DFT results

When trigonal ordered In0.625Ga0.375Se (P3m1) is calculated with MACE-MPA-0+D3(BJ) (machine-learned potential) (remark: without LO-TO splitting), the top zone-centre optical mode is 275 1/cm.
When orthorhombic intermetallic NbIr2Al6 (Fmmm) is calculated with MACE-MPA-0 (machine-learned potential) (remark: without LO-TO splitting), the top zone-centre optical mode is 380 1/cm.
We ran DFT-LDA on tetragonal At2Hg (I-42d) (remark: without LO-TO splitting) and found that its top zone-centre optical mode is 112 1/cm.
We ran MACE-MPA-0 (machine-learned potential) on tetragonal calcium tin niobium oxide (CaSnNb2O8) (I-4m2) (remark: without LO-TO splitting) and found that its top zone-centre optical mode is 876 1/cm.
When orthorhombic Co3O3S2Sr2 (Pbam) is calculated with PET-OMat-S (machine-learned potential) (remark: not the ground state; without LO-TO splitting), the top zone-centre optical mode is 504 1/cm.
We ran MACE-MPA-0+D3(BJ) (machine-learned potential) on tetragonal ordered MgSn0.5Si0.5N2 (I-42m) (remark: without LO-TO splitting) and found that its top zone-centre optical mode is 707 1/cm.
We ran r2SCAN meta-GGA on Mg2Si (Fm-3m) (remark: without LO-TO splitting) and found that its top zone-centre optical mode is 286 1/cm. In experiments on it, the highest zone-centre phonon is 266.9 cm⁻¹ (300 K, infrared-active TO mode).
We ran optPBE-vdW on trigonal LaO6OsSb (P312) (remark: without LO-TO splitting) and found that its top zone-centre optical mode is 663 1/cm.
When trigonal intermetallic CrIrGa (P3m1) is calculated with MACE-MPA-0 (machine-learned potential) (remark: without LO-TO splitting), the top zone-centre optical mode is 219 1/cm.
When orthorhombic intermetallic Zr4Ti2VBi (Amm2) is calculated with MACE-MPA-0 (machine-learned potential) (remark: without LO-TO splitting), the top zone-centre optical mode is 187 1/cm.
We ran DFT-LDA on Co2Ga2Se5 (P-3m1) (remark: doubtful; without LO-TO splitting) and found that its top zone-centre optical mode is 300 1/cm.
We ran DFT (PBEsol) on hexagonal yttrium tin carbide (Y2SnC) (P6_3/mmc) (remark: without LO-TO splitting) and found that its top zone-centre optical mode is 492 1/cm.
We ran DFT (PBEsol) on Rb2PtC6N6 (P-31m) (remark: without LO-TO splitting) and found that its top zone-centre optical mode is 2257 1/cm.
When a 2D form of FIPb (in-plane uniaxial ε = -1%, ⊥ shortest lattice translation) is calculated with DFT-LDA (remark: without LO-TO splitting), the top zone-centre optical mode is 352 1/cm.
We ran PET-OMAD-S (machine-learned potential) on tetragonal intermetallic Sc4ZrAg5 (P4/mmm) (remark: without LO-TO splitting) and found that its top zone-centre optical mode is 212 1/cm.
When hexagonal calcium niobium oxide (Ca4Nb2O9) (P6_3/m) is calculated with SevenNet-l3i5 (machine-learned potential) (remark: without LO-TO splitting), the top zone-centre optical mode is 779 1/cm.